Within HSE06@PBE, the (010) BiSI surface (space group No. 62) (4.2 Å film) is found to have an electron affinity of 4.23 eV. Experiment gives BiSI (Pnma) an electron affinity of 4.3 eV (film, nanostructure, UPS ionisation energy minus optical gap).

Within DFT (PBEsol), neutral antisite Ga on the P sublattice (Ga_P) in GaP (space group No. 166) (28-atom cell) is found to have a net spin moment of the cell of 0.001 μB and a largest spin moment on one atom of 0.000 μB.

Within SevenNet-l3i5 (machine-learned potential), Al3VO6 (space group No. 148) is found to have a volume of 9.2 Å³/atom.

the (001) Co2GaAs surface (space group No. 4) (9.4 Å film) was studied in DFT (PBE), where its theoretical band gap equals 0.00 eV.

Within DFT (PBEsol), CeRh2P2 (space group P4/nmm) (remark: doubtful) is found to have a density of states within about 0.2 eV of the Fermi level of 0.876 states/eV per atom.

the (010) NiCu5 surface (space group No. 12) (11.3 Å film) was studied in r2SCAN meta-GGA (remark: doubtful: it includes the strain energy of another functional's geometry), where its surface energy equals 1.84 J/m2.

Within DFT (PBEsol), a sheet of Bi2BrICl4 is found to have an energy of mixing from Bi2BrI5 and Bi2BrCl5 as such sheets of 2.854 meV/atom.

Within r2SCAN meta-GGA, Fe substituting for Ir (Fe_Ir) in A15 Ti3Ir (1 in 8) is found to have a substitution energy of 2.98 eV.

CrPAs (space group C2/m) was studied in SevenNet-0 (machine-learned potential) (remark: doubtful: it relaxed to a cell whose proportions differ from the given one's by over 8%; without LO-TO splitting), where its highest zone-center phonon equals 442 cm-1.

Within HSE06@PBE, the (100) surface of orthorhombic ZnSiN2 (space group Pna21) (5.2 Å film) is found to have a theoretical band gap of 3.62 eV.

Within DFT (PBE), the (100) WGeSi surface (space group No. 107) (4.9 Å film) is found to have a work function of 4.78 eV.

the (11-20) L1₁-ordered PtCu surface (9.6 Å film) was studied in r2SCAN meta-GGA (remark: doubtful: it includes the strain energy of another functional's geometry), where its surface energy equals 2.08 J/m2.

Within DFT (PBE), the (11-20) surface of InAl2N3 (space group P3m1) (6.5 Å film) is found to have an electron affinity of 4.11 eV.

Within PBE+D3(BJ), a freestanding sheet of orthorhombic WTe2 (1 layer) is found to have a work function of 4.36 eV. Experiment gives WTe2 (Pmn21) a work function of 4.9 eV ((001) face, laser ARPES).

Within DFT (PBEsol), the (100) Sr2HfTiO6 surface (space group No. 87) (11.3 Å film) (remark: doubtful: it includes the strain energy of another functional's geometry) is found to have a surface energy of 1.16 J/m2.

A sheet of Mo4ReS10 (space group Cm) (2 layers) was studied in r2SCAN meta-GGA, where its work function equals 4.32 eV.